[GGA-PBEsol] Mg2Cu3ZnS6 (No. 10): volume per atom = 15.6 Å³/atom
[rev-vdW-DF2] AsCl3 (R-3), at 1.5 GPa: volume per atom = 25.0 Å³/atom
[r2SCAN+D3(BJ)-ATM] C12H8AgN5O3 (No. 5), at 2 GPa: calculated lowest direct bandgap = 1.759 eV
[r2SCAN+D3(BJ)] Y3NbO7 (Cmcm): hole eff. mass (directional harmonic avg.) = 2.060 m0
[r2SCAN meta-GGA] TiCoGe (No. 62): volume per atom = 13.6 Å³/atom
[PET-OMat-S (machine-learned potential)] Mg4PtPdGe2 (No. 187): elastic stiffness c44 = 39.50 GPa, Poisson's ratio ν_H in the Hill approximation = 0.274, longitudinal sound speed in the polycrystalline material = 4.744 km/s, polycrystalline transverse sound velocity = 2.646 km/s, Debye temperature from elastic constants = 334.0 K
[DFT-LDA] Ag4Fe2Sn2Se7S (No. 6), at 2 GPa: mean density of states in a window of roughly ±0.4 eV centred on E_F = 0.433 states/eV per atom, largest local magnetic moment (spin contribution) = 2.980 Bohr magnetons
[MACE-MPA-0 (machine-learned potential)] PtFe15 (No. 221): longitudinal sound speed in the polycrystalline material = 5.995 km/s, polycrystalline transverse sound velocity = 3.151 km/s, Debye temperature from elastic constants = 455.7 K
[SevenNet-l3i5 (machine-learned potential)] CrV2MoN4 (No. 164), P-3m1 ordering, 18% unlike pairs: total energy minus that of the P3m1 configuration in which 9% of pairs are unlike = -13.71 meV per atom
[TM] Pt3Fe2Co (No. 25) (remark: doubtful: it includes the strain energy of another functional's geometry): ΔH_f = -0.09 eV atom⁻¹
[r2SCAN+rVV10] PbO2 (I41/amd): volume per atom = 15.8 Å³/atom; vs experiment: PbO2 (P42/mnm): volume 13.87 Å³/atom (diffraction)
[r2SCAN meta-GGA] TaNb2N3 (No. 71), at 3 GPa: unit-cell parameter a = 3.103 Å, b-axis lattice constant = 4.389 Å, c-axis length = 9.390 Å, volumetric mass density = 10.62 g cm⁻³, mean distance to the closest neighbouring atom = 2.169 Å
[GGA-PBEsol] Ni4Au5 (No. 139), same cell size and shape as Pd4Au5: magnetization M = 0.16 μB per atom
[DFT-LDA] Tl4MnSnF12 (No. 166), at 6 GPa: largest local magnetic moment (spin contribution) = 2.779 Bohr magnetons
[GGA-PBEsol] ordered Ga0.75Al0.25N (No. 156), +0.8% axial strain in the [0001] direction: hole eff. mass (directional harmonic avg.) = 0.603 m0, E_strain = 0.732 meV per atom, stress along the uniaxial loading direction (positive for tension) = 2.777 GPa
[r2SCAN+rVV10] C6H4N2Se (No. 14): volume per atom = 11.7 Å³/atom; vs experiment: volume 12.63 Å³/atom (291 K, diffraction)